Hf4Fe4Ir2Rh2AlIn3 (Fmm2) by r²SCAN => DOS near E_F (about ±0.4 eV) 0.280 states/eV per atom
inverse Heusler Mn2CoGe (F-43m), -2.25% biaxial strain in the (001) plane by WC => total magnetic moment per atom 0.75 μ_B/atom [measured: unstrained Mn2CoGe (F-43m): saturation moment per atom = 0.7475 μB (polycrystal, 5 K, SQUID)]
Ga5AlN4Sb2 (P3m1) by GGA-PBEsol => formation energy from the elements -0.37 eV atom⁻¹
TaCrIrNi (Pmmm) by r²SCAN (remark: doubtful) => mean atomic volume 13.8 Å^3/atom